Computed values

* monoclinic RbCrHfF₇ in C2/m, element: Cr: PBEsol, harmonic lowest optical phonon at Γ (negative if imaginary) by PBEsol 13 cm⁻¹, highest phonon at Γ without the LO shift by PBEsol 592 cm⁻¹, lowest phonon among the waves that double the cell (negative if imaginary) by PBEsol -10 cm⁻¹, top of the phonon spectrum by PBEsol 607 cm⁻¹
* γ-MnO₂ in C2/m, start: HSE06: DFT (HSE06) band gap of the HSE06 run from which G0W0 starts 2.34 eV
* monoclinic Li₂FeSiO₄ in P2/c: r2SCAN+U volume 8.5 Å³ per atom [experimental value: Li2FeSiO4 (Pmn21): volume 10.44 Å³/atom (diffraction)]
* tetragonal Rb₂AgIrBr₆ in I4/m: HSEsol formation energy -1.03 eV per atom
* cubic TlBa₂TaO₆ in Fm-3m: r2SCAN density 8.38 g/cm³, energy above competing phases -35 meV/atom, cohesive energy 5.79 eV/atom
* tetragonal Mn₃SiN₄ in I-42m: HSE06 band gap by HSE06 0.00 eV
* monoclinic Cs₂TiSiO₅ in C2/m: r2SCAN density 3.84 g/cm³, energy above competing phases 38 meV/atom, cohesive energy 5.55 eV/atom
* rhombohedral RbTl₂WO₃F₃ in R3: r2SCAN+rVV10 net magnetic moment 0.00 μB per atom
* HgAl2S4 in I-4: HSEsol formation energy -0.97 eV per atom
* rock-salt RbBr in Fm-3m: r2SCAN volume 41.5 Å³ per atom [experimental value: volume 40.65 Å³/atom (diffraction)]
* hexagonal ZrOsSi in P-62m: PBE density 10.64 g/cm³, energy above competing phases 11 meV/atom, cohesive energy 7.23 eV/atom, states at Fermi level 0.48 per eV per atom
* ScAlCO in R-3m: r2SCAN+rVV10 energy above competing phases 15 meV/atom
* monoclinic Li₂CoAlS₄ in P2/c: r2SCAN formation energy -1.13 eV per atom
* WBe3B2 in P6/mmm: r2SCAN density 7.98 g/cm³, energy above competing phases 228 meV/atom, cohesive energy 5.27 eV/atom, states at Fermi level 0.27 per eV per atom
* KAlSiS4 in I222: TASK calculated excess of the least direct gap over the band gap in TASK 0.00 eV
* orthorhombic CsY₂F₇ in Cmmm: HSE06 volume 17.9 Å³ per atom
* monoclinic Mn₃Al₈O₁₈ in P2/c: r2SCAN+U density 4.36 g/cm³, energy above competing phases 33 meV/atom
* Ca5Mn3O8 in F222: r2SCAN+rVV10 net magnetic moment 0.00 μB per atom
* orthorhombic PdBi₂ in Pnnm, compare: structure: LDA volume in LDA 25.41 Å³ per atom, formation energy in LDA -0.228 eV per atom [experimental value: PdBi2 (I4/mmm): volume 24.46 Å³/atom (diffraction)]
* tetragonal Li₂Ni₃CuGe₂ in P-4m2: r2SCAN bulk modulus 135 GPa
* hexagonal YMn₆Sn₆ in P6/mmm: r2SCAN (remark: the magnetic order is undecided) largest atomic moment 3.74 μB, magnetisation 0.95 T, size of the spin polarisation at Fermi level 38 %, lead of parallel spins over the best other order 2 meV per magnetic atom [experimental value: ordered moment 2.15 μB (for Mn, roughly, at 2 K, by neutron diffraction)]
* Na11Pt2Au7 in Cm: r2SCAN density 8.05 g/cm³, cohesive energy 2.67 eV/atom, states at Fermi level 0.254 per eV per atom
* NiFeN in P4/mmm: PBE largest atomic moment 1.98 μB, magnetisation 0.00 T, size of the spin polarisation at Fermi level 0.0 %, lead of parallel spins over the best other order -16 meV per magnetic atom
* orthorhombic Rb₂MnAs₂ in Ibam: r2SCAN formation energy -0.52 eV per atom
* cubic CuMn₂Se₄ in Fd-3m: r2SCAN formation energy -0.65 eV per atom
* orthorhombic Ca₂BiO₂(AsO₄) in Cmc2₁: HSE06 calculated least direct gap 4.58 eV
* rhombohedral Li₄Ni₃F₁₂ in R-3: r2SCAN formation energy -2.50 eV per atom
* Cu3O4 in Immm: a learned potential, which relaxed it where DFT didn't volume, as a learned potential alone relaxes it 10.57 Å³ per atom, formation energy, as a learned potential alone relaxes it -0.538 eV per atom, energy above rivals, as a learned potential alone relaxes it 125 meV per atom
* trigonal Pm₂Ac₃AsS₃ in P3m1: r2SCAN (remark: 4f moments left out; the magnetic order is undecided) largest atomic moment 0.16 μB, magnetisation 0.06 T, size of the spin polarisation at Fermi level 5 %, lead of parallel spins over the best other order -1 meV per magnetic atom
* orthorhombic CsCdBr₃ in Pnma: HSE06 with spin-orbit coupling excess of the least direct gap over the band gap with spin-orbit coupling in HSE06 0.00 eV
* tetragonal Rb₂CuMnCl₆ in I4/mmm: r2SCAN+U+rVV10 largest atomic moment 4.28 μB, magnetisation 0.19 T, size of the spin polarisation at Fermi level 100 %, lead of parallel spins over the best other order 12 meV per magnetic atom
* orthorhombic SrCu₂SiSe₄ in Ama2: PBE density 4.43 g/cm³, energy above competing phases 101 meV/atom, cohesive energy 3.61 eV/atom